Calculated properties

Crystal  Space group  Case  Method  Remark  Result  experimental value
ordered Mg₀.₂₅Cd₀.₅Zn₀.₂₅S  Pm  -  DFT-PBEsol  -  transverse sound velocity vt of the polycrystalline aggregate 2.224 km s⁻¹; Debye temperature derived from elastic moduli 263.1 K  -
W4Mo  R-3m  +1% biaxial strain in the (0001) plane  DFT-PBEsol  -  lattice strain Δd/d0 of the (0001) planes -0.826 %  -
rock-salt HfN  Fm3̄m  -  optB86b-vdW  -  bulk modulus K 283 GPa  bulk modulus 306 GPa (rock salt, from single-crystal elastic constants)
BiI  Pm-3m  -  r2SCAN+D3(BJ)  -  mean magnitude of the group velocity on the Fermi surface 8.060 10⁵ m/s; E − E(C2/m) 651.2 meV atom⁻¹  -
In2SbAs  P3m1  -  hybrid DFT (HSE06)  -  computed band-gap energy 0.00 eV  InAs0.50Sb0.50 (alloy, zinc blende, F-43m): band gap 0.11 eV (film, 5 K, magneto-infrared transmission)
TiNiCu2Al8  P422  +2.4% biaxial strain in the (110) plane  DFT-PBEsol  -  lattice strain Δd/d0 of the (110) planes -2.394 %  -
ordered Cs₀.₅Rb₀.₅AlCl₃  F4̄3m  -  DFT (r2SCAN)  -  formation energy -1.71 eV per atom  -
HgCd₂S₂Se  P3m1  -  DFT (r2SCAN)  -  cell volume per atom 26.8 A^3/atom  -
CuBiO3  R-3c  -  DFT-PBE  -  cell volume per atom 13.7 A^3/atom  -
HfTiN2  Pmmn  at 4.5 GPa  PET-MAD-S 1.6 (machine-learned potential)  -  cell volume per atom 10.3 A^3/atom  -
In₂AgGe₂  I4₁/amd  -  rSCAN  -  computed band-gap energy 0.00 eV  -
Ni₅Fe₂Mn₃  P4/mmm  -  PET-OMat-S (machine-learned potential)  without LO-TO splitting  highest optical phonon frequency at Γ 257 cm⁻¹  -
TiLa₂CaO₆  P2₁/c  -  DFT (r2SCAN)  -  computed band-gap energy 3.71 eV  -
ordered SrHf₀.₅Zr₀.₅O₃  Amm2  -  DFT (r2SCAN)  -  computed minimum vertical band gap 4.436 eV  -
CdAl₃Mg₁₀  Cm  -  DFT-PBE  -  cell volume per atom 21.7 A^3/atom  -
AlGa₆P₄As₃  R3m  -  GFN1-xTB (tight binding)  without LO-TO splitting  highest optical phonon frequency at Γ 384 cm⁻¹  -